When CdS (F-43m) is measured, the volume is 24.81 Å³/atom (diffraction). Within AM05, cadmium sulfide (P3121, #152) is found to have a volume of 22.2 A^3/atom.

ZrPd3Au2 (Cmmm) (+2% biaxial strain in the (001) plane) was studied in GGA-PBEsol, where its lowest optical-branch frequency at the BZ center (negative for an imaginary mode) equals 74.23 1/cm.

In the lab, unstrained Al5C3N (P63mc) shows a highest zone-centre phonon of 855 cm⁻¹ (powder, Raman backscattering). Al5C3N (P63mc, #186) (+3% biaxial strain in the (10-10) plane) was studied in GGA-PBEsol (remark: without LO-TO splitting), where its highest Γ-point phonon frequency equals 799 1/cm.

Within r2SCAN+rVV10, Hf2Sn (Cmmm, #65) is found to have a volume of 21.3 A^3/atom.

Within HISS, LaPt4Pd (F-43m, #216) is found to have a density of electronic states g(E) within roughly 0.2 eV on either side of the Fermi level of 0.371 states/eV per atom.

Within SevenNet-l3i5+D3(BJ) (machine-learned potential), In5PAs4 (I-4m2, #119) is found to have a lowest optical-branch frequency at the BZ center (negative for an imaginary mode) of 39.79 1/cm.

B33 HfPt (Cmcm, #63) was studied in PET-OMAD-S (machine-learned potential) (remark: without LO-TO splitting), where its highest Γ-point phonon frequency equals 155 1/cm.

RhIn (P63/mmc, #194) (on the lattice of PdIn) was studied in GGA-PBEsol (remark: doubtful), where its mean carrier speed at the Fermi energy equals 2.375 10⁵ m/s.

Within r²SCAN, NbV3C4 (Pmm2) is found to have a volume of 12.0 A^3/atom.

Within WC, MgAgBi (P4/nmm) is found to have a lowest optical-branch frequency at the BZ center (negative for an imaginary mode) of 42.40 1/cm.

Within TM, Zr4PdHg (P4/mmm) is found to have a computed band-gap energy of 0.00 eV.

YIn2GaN4 (P-42m, #111) was studied in GGA-PBEsol, where its compression modulus equals 138 GPa.

Within GGA-PBEsol, Ca2Cu3Si (R-3m, #166) is found to have a room-temperature resistivity of 18.8 uOhm cm.

Within GGA-PBEsol, palladium selenate (C2/c, #15) (on the lattice of PdSO4) is found to have a computed band-gap energy of 1.43 eV.

Within SOGGA11, HfMoSi2C4 (P3m1, #156) (+1% biaxial strain in the (0001) plane) is found to have a volume of 12.5 A^3/atom.

Experiment gives NiSnF6 (R-3) a volume of 13.18 Å³/atom (diffraction). Within r²SCAN, NiSnF6 (R-3) is found to have a volume of 12.9 A^3/atom.